DFT results

arsenolite (tetraarsenic hexoxide) by r2SCAN → average volume per atom 17.6 Å^3/atom; vs measured: volume 16.97 Å³/atom (295 K, diffraction)
fluorite-type uranium dinitride by r²SCAN+rVV10 → heat of formation -1.61 eV/atom
ScZr2Pt (I-42m) by a learned potential, which relaxed it where DFT didn't → MLIP-relaxed volume 20.80 Å^3/atom, MLFF formation energy at the MLFF-optimized geometry -0.583 eV/atom, energy above the convex hull after relaxation with a machine-learned potential alone 96 meV atom⁻¹
PbMg(BO3)2 (R-3) by HSE06+D3 → magnetic moment 0.00 Bohr magnetons per atom
4H polytype of SiC containing 10^19.5 Al dopant atoms/cm³ after growth at 2175 °C with anion share 1 by VASP (PBEsol) → decimal logarithm of the hole number density per cubic centimetre 18.75, log10 of the solubility limit in cm⁻³ 20.68, dopant chemical potential relative to saturation -1.02 eV
NaIr2P2 (I4/mmm) by r2SCAN → magnetic moment 0.00 Bohr magnetons per atom
Na3Dy5Cl18 (P3) by r2SCAN → heat of formation -2.49 eV/atom
AcZrN2 (R-3m) by r2SCAN → heat of formation -1.55 eV/atom
rubidium molybdate (P21/c) by r2SCAN → average volume per atom 20.5 Å^3/atom; vs measured: Rb2MoO4 (C2/m): volume 20.24 Å³/atom (diffraction)
NaZr4Se5 (P63/mmc) by r2SCAN → magnetic moment 0.05 Bohr magnetons per atom
Ca2(O2)Cl2 (C2/m) by HSE06 → theoretical band gap 5.59 eV
HgAl2S4 (Fd-3m) by r2SCAN → ρ 4.63 g/cm^3, formation energy with respect to competing phases 19 meV atom⁻¹, energy of cohesion 3.75 eV/atom; vs measured: density 4.68 g/cm³ (spinel, metastable high-pressure phase, X-ray density)
TlGaF6 (P312) by optB86b-vdW → heat of formation -2.27 eV/atom
PbMg(CO3)2 (R-3) by HSE06 → theoretical minimum direct band gap 5.95 eV
Mg2Ir5GeB2 (P4/mbm) by r2SCAN → Wulff shape elongation 1.17, Wulff shape flatness 1, fraction of the Wulff shape covered by the predominant {hkl} family 45 %, average surface energy γ_avg of the Wulff particle 1.93 J/m2, formation energy ΔEf for a 5 nm crystallite -0.344 eV/atom, degree of sphericity of the equilibrium crystal habit 0.93
ScGeO2N (P63/mmc), (10-10) surface by r2SCAN → E_vac − E_VBM (slab's XC functional) 5.82 eV, electron affinity (EA) from the exchange-correlation functional used for the slab 3.63 eV